Simulation summary

Compound  Symmetry  Case  Method  Remark  Result  experiment
Cu$_4$BiAs$_2$PS$_4$  Pm, monoclinic  -  PBE  -  density of states within about 0.4 eV of the Fermi level 0.141 states/eV per atom  -
H$_4$NF  P6$_3$mc, hexagonal  (10$\bar{1}$0) face, 7.5 Å thick layer  HSEsol  -  calculated smallest direct gap 7.479 eV  -
Hf2ZrSe4Te2  P3m1  P substituting for Se (site 4 of 4), 1 in 16  LDA  doubtful: it includes the strain energy of another functional's geometry  substitution energy 1.57 eV  -
γ-CsPbI3  Pnma  -  PBE  -  formation energy -1.18 eV/atom  formation enthalpy -538.9 kJ/mol, or -1.117 eV/atom (solution calorimetry in DMSO)
C15 CaPt$_2$  Fd$\bar{3}$m, cubic  neutral B interstitial defect, periodic cell with 24 atoms  PBE  -  largest shift of a host atom 0.493 Å  -
TiCrC2  R-3m  -  PBEsol  without LO-TO splitting  highest zone-center phonon frequency 735 cm-1  -
Mg$_2$InB$_6$  Cmmm, orthorhombic  -  PET-OMAD-S (machine-learned potential)  -  volume 10.1 Å³/atom  -
α-GeTe  R3m  (11-20) surface, 8.5 Å film  PBE0@PBE  -  ionization energy 5.35 eV  -
GaSe  -  sheet  LAK  -  electron affinity 3.55 eV  -
Zr3Ge3N8  R-3m  -  PBEsol  -  lattice constant a 6.084 Å; lattice constant c 15.48 Å  -
B3 magnesium oxide  -  neutral H interstitial defect, supercell size: 32 atoms, chemical potential limit: O-rich  PBE  doubtful  formation energy 2.50 eV  -
InGaZnO$_4$ (IGZO)  Imma, orthorhombic  neutral O vacancy defect (next to 2 Ga, 1 In and 1 Zn), 28-atom supercell, elemental reference states  r2SCAN+D4  -  formation energy 4.78 eV  -